{"compound": "YIr2GaSi", "space_group": "P4/nmm", "method": "DFT (r2SCAN)", "calculated energy band gap [eV]": 0.0}
{"compound": "MgSe3Zr", "space_group": "P21/m, no. 11", "method": "r2SCAN+rVV10", "calculated energy band gap [eV]": 0.8}
{"compound": "Ba3NaO6Rh", "space_group": "R-3c, no. 167", "method": "DFT (r2SCAN)", "calculated energy band gap [eV]": 0.0}
{"compound": "O7Sr2V2", "space_group": "Cmc21, no. 36", "method": "hybrid DFT (HSE06)", "calculated energy band gap [eV]": 2.8, "experimental value": "O7Sr2V2 (P-1): band gap 2.97 eV (powder, UV-visible absorption edge)"}
{"compound": "CuIn3La12", "space_group": "P4/mmm, no. 123", "method": "DFT (r2SCAN)", "calculated energy band gap [eV]": 0.0}
{"compound": "IO3Rb", "space_group": "Pmn21, no. 31", "method": "hybrid DFT (HSE06)", "calculated energy band gap [eV]": 3.9, "experimental value": "IO3Rb (R3m): optical gap 4.0 eV (at an unstated temperature)"}
{"compound": "CrMn2As3", "space_group": "P2/m", "method": "hybrid DFT (HSE06)", "calculated energy band gap [eV]": 0.0}
{"compound": "RbGaSn", "space_group": "P63/mmc", "method": "hybrid DFT (HSE06)", "calculated energy band gap [eV]": 0.4}
{"compound": "LiBa3TcO6", "space_group": "C2/c", "method": "hybrid DFT (HSE06)", "calculated energy band gap [eV]": 1.5}
{"compound": "natrochalcite (Cu2H3NaO10S2)", "method": "hybrid DFT (HSE06)", "calculated energy band gap [eV]": 4.2}
{"compound": "Zr3O3N2", "space_group": "Cm", "method": "GW (G0W0 from r2SCAN)", "calculated energy band gap [eV]": 4.2}
{"compound": "CeK2Li2O4", "space_group": "C2/m, no. 12", "method": "DFT (r2SCAN)", "calculated energy band gap [eV]": 2.6}
{"compound": "AgInS4Te", "space_group": "Imma, no. 74", "method": "hybrid DFT (HSE06)", "calculated energy band gap [eV]": 1.2}
{"compound": "Ni3RhS6", "space_group": "R3, no. 146", "method": "hybrid DFT (HSE06)", "calculated energy band gap [eV]": 0.0}
{"compound": "ClLuTe", "space_group": "Pmmn, no. 59", "method": "hybrid DFT (HSE06)", "calculated energy band gap [eV]": 1.8}
{"compound": "MoO12P3Ti", "space_group": "R3c, no. 161", "method": "hybrid DFT (HSE06)", "calculated energy band gap [eV]": 1.9}
{"compound": "B5Ba3O14PZn", "space_group": "Pmn21, no. 31", "method": "hybrid DFT (HSE06)", "calculated energy band gap [eV]": 6.8}
{"compound": "Br4Cl3STa3", "space_group": "P3m1, no. 156", "method": "hybrid DFT (HSE06)", "calculated energy band gap [eV]": 1.7}
{"compound": "CsSmTe2", "space_group": "R-3m, no. 166", "method": "hybrid DFT (HSE06)", "remark": "4f levels left out", "calculated energy band gap [eV]": 1.9}
{"compound": "CeMoN4Sr", "space_group": "P21/m, no. 11", "method": "hybrid DFT (HSE06)", "calculated energy band gap [eV]": 2.3}
{"compound": "Cr4Mn5O12", "space_group": "P-1, no. 2", "method": "r2SCAN+U", "calculated energy band gap [eV]": 0.9}
{"compound": "F2Fe2OSe2Sr2", "space_group": "I4/mmm, no. 139", "method": "hybrid DFT (HSE06)", "calculated energy band gap [eV]": 3.0}
{"compound": "F9Li2PuRb3", "space_group": "P-3m1, no. 164", "method": "r2SCAN+U", "calculated energy band gap [eV]": 2.2}
{"compound": "PrSi2P6", "space_group": "Cmc21", "method": "hybrid DFT (HSE06)", "remark": "4f levels left out", "calculated energy band gap [eV]": 1.4}
{"compound": "MnCoB", "space_group": "Fmmm", "method": "DFT (r2SCAN)", "calculated energy band gap [eV]": 0.0}
{"compound": "AcMo2NaO8", "space_group": "I-4, no. 82", "method": "hybrid DFT (HSE06)", "calculated energy band gap [eV]": 5.2}
{"compound": "Au2Cu5Mn", "space_group": "I4/mmm, no. 139", "method": "DFT (r2SCAN)", "calculated energy band gap [eV]": 0.0}
{"compound": "AuBaPdSr", "space_group": "Amm2, no. 38", "method": "DFT (r2SCAN)", "calculated energy band gap [eV]": 0.0}
{"compound": "Cs2I6Ta", "space_group": "Fm-3m, no. 225", "method": "hybrid DFT (HSE06)", "calculated energy band gap [eV]": 1.0}
{"compound": "LiO8PrS2", "space_group": "P21/c, no. 14", "method": "hybrid DFT (HSE06)", "remark": "4f levels left out", "calculated energy band gap [eV]": 7.2}
{"compound": "Ba4I4Sn", "space_group": "C2/m, no. 12", "method": "hybrid DFT (HSE06)", "calculated energy band gap [eV]": 0.6}
{"compound": "Br4CoCu2", "space_group": "I-42m, no. 121", "method": "hybrid DFT (HSE06)", "calculated energy band gap [eV]": 2.8}